| formula | space group | case | functional | remark | result | measured |
|---|---|---|---|---|---|---|
| Nb₄Ta₂C₃ | P-3m1, No. 164 | under uniaxial strain of -1.5% in the [1-100] direction | rev-vdW-DF2 | doubtful: the cells may differ in a second way, such as a distortion that only some of them made, so their differences needn't come from the stated change | E_strain 1.206 meV atom⁻¹; longitudinal stress in uniaxial tension (+) or compression (−) -2.273 GPa | - |
| BiPb | C2/m, No. 12 | under uniaxial strain of +1% in the [100] direction | PET-OMAD-S (machine-learned potential) | doubtful: it relaxed to a cell whose proportions differ from the given one's by over 8% | volume per atom 33 Å3/atom | - |
| CsGeI₃ | Pnma, No. 62 | - | GGA-PBEsol | - | volume per atom 40 Å3/atom | CsGeI3 (R3m): volume 42.79 Å³/atom (293 K, diffraction) |
| Pb₆SSe₂Te₃ | C2/m, No. 12 | - | LAK | doubtful: it includes the strain energy of another functional's geometry | formation energy per atom -0.6 eV atom⁻¹ | - |
| PdBi | Cmc2₁, No. 36 | - | GGA-PBE | - | volume per atom 22 Å3/atom | volume 20.90 Å³/atom (diffraction) |
| B₃AlN₄ | P-43m, No. 215 | - | HSE | - | computed minimum direct energy gap 5.013 eV | - |
| CuCeSrO₄ | I4mm, No. 107 | - | SevenNet-0 (machine-learned potential) | - | volume per atom 13 Å3/atom | - |
| Au₂Ag | I4/mmm, No. 139 | - | GGA-PBEsol | - | formation energy per atom 0.0 eV atom⁻¹ | - |
| Ti3Mo3C2N4 | P-3m1 | +2.4% shear strain between [11-20] and [1-100] | GGA-PBEsol | - | computed E_gap 0.0 eV | - |
| Pb3SSe2 | Immm | - | LDA | - | bulk modulus K 61 GPa | - |
| 14H-SiC | - | biaxially strained by -1.6% in the (0001) plane | PBE+D3(BJ) | - | electron effective mass 0.49 m₀ | unstrained SiC (α, P63mc): electron mass 0.6 m_e (averaged effective mass) |
| ordered MgSe₀.₂₅Te₀.₇₅ | P3m1, No. 156 | biaxially strained by -1% in the (0001) plane | PW91 | - | computed E_gap 2.0 eV | - |
| SnS₂ | Fd-3m, No. 227 | uniaxial ε_[110] = +2%, ε_⊥ = 0 | GGA-PBEsol | - | E_strain 2.266 meV atom⁻¹; longitudinal stress in uniaxial tension (+) or compression (−) 1.529 GPa | - |
| BiNaS₂ | R-3m, No. 166 | - | HSEsol | - | computed minimum direct energy gap 2.197 eV | BiNaS2 (alloy, Fm-3m): band gap 1.4 eV (nanostructure, optical absorption) |
| GdCo3B2 | P6/mmm | - | LDA (VWN) | - | near-Fermi-level density of states (DOS, window half-width ≈ 0.2 eV) 0.558 states/eV per atom; spin polarisation of the electronic states near the Fermi level -1.99 %; maximum local spin moment 6.902 Bohr magnetons | - |
| WMg | Cmmm, No. 65 | (001) biaxial strain, ε_∥ = +1.5%, ε_⊥ = 0 | GGA-PBEsol | - | minimum optical phonon frequency ω_min at the Γ point (imaginary modes negative) 106.0 cm⁻¹ | - |
| Al₃GaZn₆O₁₂ | Cm, No. 8 | - | SevenNet-l3i5 (machine-learned potential) | - | volume per atom 11 Å3/atom | - |
| InAlAsSb | Pmm2 | - | GGA-PBE | - | bulk modulus K 48 GPa | - |
| InGaSeTe | R3m | +1% biaxial strain in the (0001) plane | PET-OMAD-S+D3(BJ) (machine-learned potential) | - | volume per atom 28 Å3/atom | - |
| CuCoTi₂ | P4/mmm, No. 123 | biaxially strained by -2% in the (100) plane | GGA-PBEsol | - | near-Fermi-level density of states (DOS, window half-width ≈ 0.2 eV) 1.336 states/eV per atom; maximum local spin moment 0.000 Bohr magnetons | - |
| Mo4STe7 | Cm | +2% biaxial strain in the (001) plane | rev-vdW-DF2 | - | longest Te–X distance (X = first-shell neighbor) 2.756 Å; strain along the (001) plane normal -0.770 % | - |
| AlGa₂Sc₃N₆ | P3m1, No. 156 | biaxially strained by +1.5% in the (0001) plane | MACE-MPA-0 (machine-learned potential) | - | volume per atom 13 Å3/atom | - |
| SnHfSi₂O₈ | P2, No. 3 | - | LAK | - | electron effective mass 0.47 m₀ | - |
| IrPt3Si4 | Pm | - | GGA-PBE | - | near-Fermi-level density of states (DOS, window half-width ≈ 0.2 eV) 0.247 states/eV per atom | - |